compound	symmetry	experimental value	theory	equilibrium volume V0 within the random phase approximation (RPA) [A^3/atom]
cubic Cl6 In1 Rb2 Sc1	#225	-	the RPA on the volume (on PBEsol's orbitals)	32.53
trigonal Li2ZrF6	-	volume = 11.12 Å³/atom (diffraction)	the RPA on the volume (on PBEsol's orbitals)	11.02